First-principles data

When GaZn₂Y₃ in P3̄m1 is calculated with r²SCAN, the density is 5.698 g/cm³, the mean distance to the nearest neighbour is 3.030 Å, the lattice constant a is 5.042 Å, the lattice constant c is 6.185 Å and the mean distance from the Y site to its first shell of neighbours is 3.248 Å.

When Li2TiI6 in R-3 is calculated with HSE06+D3, the density is 4.588 g/cm³, the mean distance to the nearest neighbour is 2.784 Å, the lattice constant a is 7.102 Å, the lattice constant c is 20.47 Å and the mean distance from the Ti site to its 6 nearest neighbours is 2.744 Å.

When Sn₃S₃Se₂Te in P3m1 is calculated with rVV10, the density is 5.183 g/cm³, the mean distance to the nearest neighbour is 2.733 Å, the lattice constant a is 3.868 Å, the lattice constant c is 18.24 Å and the mean distance from the Sn site to its first shell of neighbours is 2.706 Å.

We ran r²SCAN on MgCuCaSi₂ in I4̄m2 and found that its density is 3.327 g/cm³, its mean distance to the nearest neighbour is 2.589 Å, its lattice constant a is 4.135 Å, its lattice constant c is 10.75 Å and its mean distance from the Cu site to its 8 nearest neighbours is 2.745 Å.

When Au₂GeSe₃ in Cc is calculated with r²SCAN, the density is 7.528 g/cm³, the mean distance to the nearest neighbour is 2.405 Å, the lattice constant a is 7.003 Å, the lattice constant b is 13.10 Å, the lattice constant c is 6.796 Å and the β of the conventional cell is 95.40 °.

We ran r²SCAN on Nb₅As₂P₃ in P6̄m2 and found that its density is 7.063 g/cm³, its mean distance to the nearest neighbour is 2.560 Å, its lattice constant a is 3.369 Å, its lattice constant c is 16.92 Å and its mean distance from the Nb site to its 6 nearest neighbours is 2.578 Å.

We ran r²SCAN on A15 Ta and found that its density is 16.19 g/cm³, its mean distance to the nearest neighbour is 2.726 Å, its lattice constant a is 5.295 Å and its mean distance from the Ta site to its first shell of neighbours is 3.051 Å. Experiment gives Ta (Pm-3n) a = 5.281 Å (A15 (beta-W type), 85 K, powder X-ray diffraction). Experiment gives Ta (bcc, Im-3m) a density of 16654 kg/m³ (293 K).

When BiSeI in C2/m is calculated with r2SCAN+D3(BJ), the density is 6.834 g/cm³, the mean distance to the nearest neighbour is 2.906 Å, the lattice constant a is 13.20 Å, the lattice constant b is 4.181 Å, the lattice constant c is 9.104 Å and the β of the conventional cell is 126.6 °. In experiments on BiSeI (Pnma), the density is 7.16 g/cm³ (298 K, X-ray).